α-quartz germanium(IV) oxide in P3221
functional: PBE
minimum optical phonon frequency ω_min at the Γ point (imaginary modes negative): 110.5 cm-1
orientationally averaged electronic relative permittivity εr,∞: 3.125
long-wavelength index of refraction (isotropic average): 1.768
birefringence (ne − no): 0.031
lab value: refractive index = 1.71 (hexagonal), size of the birefringence = 0.04 (hexagonal); GeO2 (P42/mnm): electronic permittivity = 4.4 (along c)

CSi13 in R3
functional: PET-OMAD-S (machine-learned potential)
remark: without LO-TO splitting
highest phonon wavenumber at q = 0 (without LO–TO splitting): 671 cm-1

moschelite (HgI) in I4/mmm, +0.75% uniaxial strain along [100]
functional: r2SCAN+D3(BJ)
cell volume per atom: 35.9 Å³/atom
lab value: unstrained HgI (I4/mmm): volume = 35.39 Å³/atom (diffraction)

ZrMoS4 in P2/m
functional: optB88-vdW
cell volume per atom: 19.8 Å³/atom

Ni5Pt6Mn in P4/mmm, under biaxial strain of +1% in the (001) plane
functional: PET-OMat-S (machine-learned potential)
cell volume per atom: 13.4 Å³/atom

MoCr2TaCN3 in P3m1
functional: PBE
formation energy per atom: -0.39 eV/atom

Fe2ReO6 in P42/mnm
functional: PBE+U
cell volume per atom: 11.0 Å³/atom

VOF3 in P21/c, +0.75% biaxial strain in the (010) plane
functional: LDA
directionally averaged hole effective mass (harmonic mean): 6.293 m_0

Ti4CoNi3Si4 in Pm, -1% biaxial strain in the (001) plane
functional: LDA
DOS near EF (about ±0.4 eV): 0.575 states/eV per atom
ΔE vs. the undeformed cell: 2.526 meV atom⁻¹
average in-plane normal stress (+ tensile, − compressive): -3.535 GPa

Hf4S7Se in P3m1, under biaxial strain of -2.25% in the (0001) plane
functional: r2SCAN+rVV10
directionally averaged hole effective mass (harmonic mean): 0.339 m_0
ΔE vs. the undeformed cell: 13.57 meV atom⁻¹
average in-plane normal stress (+ tensile, − compressive): -4.304 GPa

Ge3Si5 in P3m1, under biaxial strain of -1.5% in the (0001) plane
functional: PET-MAD-S 1.6 (machine-learned potential)
ΔE vs. the undeformed cell: 6.094 meV atom⁻¹
average in-plane normal stress (+ tensile, − compressive): -3.157 GPa

ZrSnO3 in Pm-3m, at 5 GPa
functional: PBEsol
minimum optical phonon frequency ω_min at the Γ point (imaginary modes negative): -196.9 cm-1

cubic zinc telluride
functional: PBE
total energy per atom referenced to the wurtzite (B4) structure: -6.87 meV atom⁻¹

AgPt in P-6m2, +1.5% [0001] uniaxial strain
functional: PET-OMat-S (machine-learned potential)
ΔE vs. the undeformed cell: 2.142 meV atom⁻¹
uniaxial stress σ (positive in tension): 2.796 GPa

Al8P3As5 in P2, with the lattice vectors of Ga8P3As5
functional: LAK
electron effective mass: 0.33 m_0

IrNi5Cu2Al8 in Cmmm, +2% biaxial strain in the (001) plane
functional: SevenNet-l3i5 (machine-learned potential)
cell volume per atom: 12.8 Å³/atom

ferroelectric sodium nitrite
functional: r²SCAN
calculated Eg^dir: 2.953 eV
lab value: optical gap = 3.14 eV (single crystal, 298 K, approximate, optical absorption edge)

SnHfN2Cl2, two-dimensional structure
functional: PBEsol
nearest-neighbor distance averaged over all atoms: 2.309 angstrom
thickness d from the bottommost to the topmost atom: 6.549 angstrom
lattice parameter along the a axis: 3.511 angstrom
mean distance d_avg of the 4 nearest atoms from the Sn site: 2.161 angstrom

AlZr2 in I4/mcm, with the lattice vectors of Zr2Fe
functional: PBEsol
DOS near EF (about ±0.2 eV): 0.953 states/eV per atom

Ta2O5 (ditantalum pentoxide) in Pmmn
functional: PBE
cell volume per atom: 14.2 Å³/atom
lab value: Ta2O5 (Pmmm): volume = 12.73 Å³/atom (diffraction)

Cs2AgTiF6 in Fm-3m, on the lattice of Rb2AgTiF6
functional: PBE
net spin moment: 0.10 μ_B/atom

Zr3HfO8 in C222
functional: PBE
formation energy per atom: -3.47 eV/atom

Ta2SiGe in Immm
functional: PET-OMAD-S (machine-learned potential)
bulk modulus: 177 GPa

Cu5Ni in C2/m, under biaxial strain of -2.25% in the (001) plane
functional: PBE
DOS near EF (about ±0.2 eV): 0.400 states/eV per atom